{"formula": "GeO4Zr", "sg": "P-4m2", "xc": "r²SCAN", "remark": "without LO-TO splitting", "top zone-centre optical mode [cm⁻¹]": 713, "experiment": "GeO4Zr (I41/a): highest zone-centre phonon 802 cm⁻¹ (powder, Raman spectroscopy)"}
{"formula": "ordered In0.5Al0.5N", "sg": "P3m1", "case": "uniaxial [0001] strain of +3%, laterally clamped", "xc": "PET-MAD-S 1.6 (machine-learned potential)", "ΔE vs. the undeformed cell [meV atom⁻¹]": 12.41, "uniaxial normal stress (compression negative) [GPa]": 10.08}